Calculated properties

crystal, space group, system, method, remark, calculated bandgap energy [eV], lab value
In2SSe, -, atomically thin sheet, HSE06@PBE, -, 2.6, -
cesium hexafluoroniobate, R-3, -1% uniaxial strain parallel to [0001], DFT (LDA), -, 5.5, -
MoTe4Ti, P-6m2, -, DFT (LDA), -, 0.0, -
delta-titanium dihydride, -, -1.5% (110) biaxial strain, DFT (PBE), -, 0.0, "unstrained TiH2 (Fm-3m): band gap = 0 eV (metallic, no gap)"
tantala, Cmmm, -1.2% (010) biaxial strain, PBE0@PBE, -, 4.7, unstrained Ta2O5 (phase not stated): band gap = 4.2 eV (300 K)
AgAlAu, R3m, -, DFT (r2SCAN), -, 0.0, -
CdTe2Zn, P3m1, -, DFT (PBE), -, 0.6, -
Ni3Sn3Sb, Cm, +1.5% biaxial strain in the (100) plane, vdW-DF-C09, -, 0.0, -
AuCl2Li, R-3m, cell parameters taken from LiAgCl2, HSE06+D4, -, 2.3, -
fcc palladium, -, +2% (001) biaxial strain, DFT (PBEsol), -, 0.0, "unstrained Pd (Fm-3m): band gap = 0 eV (a metal, no gap)"
Mg2O7Sb2, C2/m, -, LAK, -, 3.0, -
TiTaAl6, Cmmm, -1.5% biaxial strain in the (010) plane, DFT (r2SCAN), -, 0.0, -
Mo2S2SeTe, P3m1, +1% (0001) biaxial strain, GW (G₀W₀@PBEsol), "doubtful: the step to a band edge, which was taken from another method's bands, may not hold here", 0.6, -
MoNbSe3Te, P3m1, -, PBE+D3(BJ), -, 0.0, -
zinc(II) oxide, F-43m, under +5.4% shear between [001] and [110], r²SCANh, -, 2.0, "unstrained ZnO (zinc blende, F-43m): band gap = 3.27 eV"
AsGa3NP, Imm2, -, WC, -, 0.0, -
Nb2O10TaV, Pm, P = 3 GPa, DFT (r2SCAN), -, 1.3, -
AlGaO3, R-3c, -, HSE06@PBE, -, 4.8, "AlGaO3 (alloy, R-3c): band gap = 6.45 eV (film, XPS energy-loss onset)"
MnCoPdNi, Pmmm, "-3% biaxial strain in the (100) plane, other dimensions held", DFT (PBE), -, 0.0, -
lithium copper vanadate, Imma, -, DFT (LDA), doubtful: the cell isn't fully relaxed, 0.0, "optical gap = 2.15 eV (single crystal, along b, ellipsometry on cooling)"
alpha-chromium(III) oxide, -, +0.5% (0001) biaxial strain, DFT (PBEsol), -, 1.4, unstrained Cr2O3 (R-3c): band gap = 3.3 eV (mostly optical)
rubidium cadmium bromide, Pm-3m, -, DFT (LDA), -, 0.6, -
copper indium oxide, P4mm, P = 1.5 GPa, DFT (PBE), -, 0.0, -
GeO6SiSn, P2, -, r²SCAN+rVV10, -, 3.6, -